Calculated properties

tetragonal C$_{2}$La [#139]
functional: r²SCAN
cell length a: 3.954 Å
unit-cell parameter c: 6.575 Å
D$_{calc}$: 5.264 g cm⁻³
average distance from each atom to its closest neighbor: 1.739 Å
measured: a = 3.934, c = 6.572 Å (diffraction), density = 5.29 g/cm³ (tetragonal, 298 K)

rhombohedral AuF$_{6}$K [#166]
functional: MACE-MPA-0 (machine-learned potential)
mean atomic volume: 18.3 Å3/atom
measured: volume = 14.83 Å³/atom (diffraction)

AlB2-type B$_{2}$Zr, -1.6% biaxial strain parallel to (11$\bar{2}$0)
functional: PBEsol
remark: without LO-TO splitting
highest optical phonon frequency at Γ: 831 1/cm

TaAs2 [I4/mmm]
functional: MACE-MPA-0 (machine-learned potential)
bulk modulus B: 155 GPa

tetragonal Al$_{2}$AsInP$_{2}$ [#119], -3% biaxial strain parallel to (001)
functional: PBEsol
strain energy per atom: 14.64 meV per atom
mean in-plane stress (negative in compression): -3.525 GPa

hexagonal C$_{2}$MoZr [#187]
functional: PBEsol
D$_{calc}$: 7.838 g cm⁻³
average distance from each atom to its closest neighbor: 2.205 Å
cell length a: 3.100 Å
unit-cell parameter c: 5.376 Å
average distance from the Mo site to its 6 nearest neighbors: 2.169 Å

pyrite-type RuS$_{2}$ [#205]
functional: PBEsol
calculated direct band gap: 0.758 eV
measured: smallest direct gap = 1.85 eV

ilmenite KO$_{3}$Sb
functional: PET-OMAD-S (machine-learned potential)
bulk modulus B: 68 GPa

BeZnS2 [P-4m2]
functional: PBEsol
bulk modulus B: 87 GPa

hexagonal N$_{4}$NbTaZr$_{2}$ [#187]
functional: r²SCAN
mean atomic volume: 11.3 Å3/atom

NiAs-type CuSn, [0001] axis strained uniaxially by +2%
functional: PW91
mean atomic volume: 19.7 Å3/atom
measured: unstrained CuSn (P63/mmc): volume = 19.33 Å³/atom (diffraction)

rhombohedral AlH$_{3}$ [#167], pressure: 10 GPa
functional: PBEsol
m$_{h}$* (harmonic average over directions): 0.728 m₀
polycrystalline shear modulus in the Voigt-Reuss-Hill approximation: 66.33 GPa
E$_{VRH}$: 156.7 GPa
elastic stiffness constant C$_{11}$: 161.1 GPa
elastic stiffness constant C$_{12}$: 24.81 GPa